Simulation summary

According to MACE-MPA-0 (machine-learned potential), La2PdHgSb2O2 (P-4m2) has an isotropic shear modulus μ (Hill approximation) of 28.66 GPa, an isotropic Young's modulus in the Voigt–Reuss–Hill (VRH) scheme of 76.17 GPa, a second-order elastic constant C11 of 112.8 GPa, a second-order elastic constant C12 of 63.35 GPa, a second-order elastic constant C13 of 55.56 GPa and a second-order elastic constant C33 of 96.95 GPa.

At the HSE06+BSE level, LaNaO₆Zr₂ (R3) (ε_[11̄00] = -0.75%, uniaxial) (remark: doubtful) shows a binding energy of the lowest Q = 0 exciton of 0.657 eV, an energy of the lowest optically active exciton of 5.016 eV and a refractive index at 589 nm including excitonic effects of 2.176.

According to r2SCAN+D3(BJ), C12H12N2Te2 (P-1) (+1.5% uniaxial strain along [001]) has a d_max from N to its first coordination shell of 1.339 Å and a mean strain normal to the load axis of -0.527 %.

At the LDA level, Br₆CdGe₂ (C2/m) shows a directionally averaged hole effective mass (harmonic mean) of 1.308 m₀.

At the EAM (force field) level, AgCo₂Cu₄Ti (Pmm2) shows a bulk modulus B_0 of 121 GPa.

According to WC, NiPd₂ (I4/mmm) (ISPIN = 1) has a DOS near E_F (about ±0.4 eV) of 2.079 states/eV per atom.

According to v2-sregTM, MgPd₄Sb₃Sr₂ (P4̄m2) ((100) biaxial strain, ε = +3.6%) has a DOS near E_F (about ±0.2 eV) of 0.460 states/eV per atom.

At the PBEsol level, AsHfPTi (P6₃mc) shows a DOS near E_F (about ±0.2 eV) of 0.286 states/eV per atom, an isotropic shear modulus μ (Hill approximation) of 90.04 GPa, an isotropic Young's modulus in the Voigt–Reuss–Hill (VRH) scheme of 223.1 GPa, a second-order elastic constant C11 of 223.1 GPa, a second-order elastic constant C12 of 88.69 GPa and a second-order elastic constant C13 of 103.5 GPa.

At the HISS level, AlGaIn₃N₅ (R3m) shows a theoretical direct band gap of 1.866 eV.

According to PBEsol, Ge₄MgSr₄Zn₃ (Imm2) has a θ_D from elastic constants of 306.3 K.

According to PBEsol, O₂Ti (P6₃/mmc) (8 GPa) (remark: without LO-TO splitting) has a highest optical phonon frequency at Γ of 1116 cm-1. Experimentally, O2Ti (rutile, P42/mnm) at ambient pressure has a highest zone-centre phonon of 826 cm⁻¹ (Raman).

At the LDA level, IrV₅ (Cmmm) shows a DOS near E_F (about ±0.2 eV) of 0.799 states/eV per atom.